Calculated properties

r2SCAN+D3(BJ) predicts that CuTe<sub>2</sub>I [P2<sub>1</sub>/c, No. 14] has a shortest distance from Cu to its first shell of neighbours of 2.538 Å and a longest distance from Cu to its first shell of neighbours of 2.637 Å.
GGA-PBEsol gives Ag5Cl4Br [C2/m] (-3% biaxial strain in the (001) plane) a volume of 20.4 Å³/atom.
GGA-PBE predicts that NbP [P6<sub>3</sub>/mmc, No. 194] has a bulk modulus of 137 GPa. When NbP (I41md) is measured, the bulk modulus is 207 GPa (synchrotron XRD in a diamond anvil cell).
PET-OMAD-S (machine-learned potential) predicts that SnCd2Se3 [I4/mmm] has a volume of 23.6 Å³/atom.
r²SCAN gives cubic CaTiO<sub>3</sub> [Pm-3m, No. 221] (pressure: 8 GPa) a volume of 11.1 Å³/atom. Measurements on CaTiO3 (Pnma) at ambient pressure find a volume of 11.18 Å³/atom (diffraction).
LDA gives Sc<sub>2</sub>InN<sub>3</sub> [P-3m1, No. 164] (biaxially strained by +2% in the (0001) plane) a static dielectric constant of 50.9.
PW91 predicts that Fe<sub>2</sub>Cu<sub>2</sub>InAl [P-6m2, No. 187] (pressure: 10 GPa) has a net magnetic moment of 0.69 μB/atom.
SevenNet-l3i5 (machine-learned potential) predicts that Ba₂RuSnO₆ [P4/mmm] has a lowest optical phonon at the zone centre (negative if imaginary) of 86.38 cm⁻¹.
LDA predicts that delafossite AgInO2 [R-3m] (-3.6% biaxial strain in the (10-10) plane) has a calculated smallest direct gap of 1.259 eV. In the lab, unstrained AgInO2 (3-layer polytype, R-3m) shows a smallest direct gap of 3.0 eV (powder, diffuse reflectance).
LDA predicts that fluorite-type SnO2 [Fm-3m] has a lowest optical phonon at the zone centre (negative if imaginary) of 324.1 cm⁻¹.
PET-OMAD-S+D3(BJ) (machine-learned potential) predicts that hexagonal K<sub>3</sub>Sb has an elastic constant C44 of 5.24 GPa, a Poisson's ratio (Hill average) of 0.261, a longitudinal speed of sound in a polycrystal of 3.126 km/s, a transverse speed of sound in a polycrystal of 1.778 km/s and an elastic Debye temperature of 174.5 K.
GGA-PBE predicts that rock-salt InN [Fm-3m] has a shear modulus (Hill average) of 95.18 GPa, a Young's modulus (Hill average) of 238.1 GPa, an elastic constant C11 of 251.7 GPa, an elastic constant C12 of 113.0 GPa, an elastic constant C44 of 117.7 GPa and a Poisson's ratio (Hill average) of 0.251.
LAK predicts that Ca<sub>2</sub>ZrSnO<sub>6</sub> [Amm2, No. 38] (remark: doubtful: it includes the strain energy of another functional's geometry) has a formation energy of -2.97 eV/atom.
MACE-MPA-0 (machine-learned potential) gives CaSrRu<sub>2</sub>O<sub>6</sub> [Amm2, No. 38] a shear modulus (Hill average) of 67.12 GPa, a Young's modulus (Hill average) of 175.3 GPa, a Poisson's ratio (Hill average) of 0.306, a longitudinal speed of sound in a polycrystal of 6.399 km/s, a transverse speed of sound in a polycrystal of 3.382 km/s and an elastic Debye temperature of 490.9 K.
GGA-PBEsol predicts that delta-Pd<sub>2</sub>Al<sub>3</sub> (biaxially strained by -1.5% in the (11-20) plane) (remark: doubtful) has an energy relative to the unstrained cell of 6.186 meV/atom.
PBE+U predicts that CsKNi<sub>2</sub>F<sub>6</sub> [P4/mmm, No. 123] has a volume of 14.3 Å³/atom.
PET-OMat-S (machine-learned potential) gives AgAlSb4O12 [P2/m] (+2.25% shear strain between [100] and [010]) an energy relative to the unstrained cell of 0.715 meV/atom and a shear stress of 0.835 GPa.
r2SCAN+rVV10 gives MgSnO<sub>2</sub> [P4mm, No. 99] a hole mass (harmonic mean over directions) of 1.596 m_e.
GGA-PBEsol predicts that PtNiGeSi [Pmn2<sub>1</sub>, No. 31] has a volume of 14.1 Å³/atom.
GGA-PBE gives Hf<sub>2</sub>ZrCN<sub>2</sub> [I4/mmm, No. 139] (biaxially strained by -2.4% in the (001) plane) a lattice constant a of 3.167 Å, a lattice constant c of 14.01 Å, a density of 11.54 g/cm³, a mean distance to the nearest neighbour of 2.242 Å, a shortest distance from C to its first shell of neighbours of 2.239 Å and a longest distance from C to its first shell of neighbours of 2.276 Å.
GGA-PBE gives a sheet of Ga2SeS (+2% biaxial strain in its plane) a lowest optical phonon at the zone centre (negative if imaginary) of 60.65 cm⁻¹.
PBE0@PBE predicts that a sheet of WS2 (+4.5% uniaxial strain along a shortest lattice vector, other dimensions held) has a calculated smallest direct gap of 2.627 eV.
r²SCAN predicts that NbRh [Pmma, No. 51] has a density of states within about 0.2 eV of the Fermi level of 0.947 states/eV per atom and a mean Fermi velocity of 4.212 10⁵ m/s.
LDA gives SbSBr [Pnma, No. 62] a volume of 24.7 Å³/atom. When it is measured, the volume is 26.18 Å³/atom (diffraction).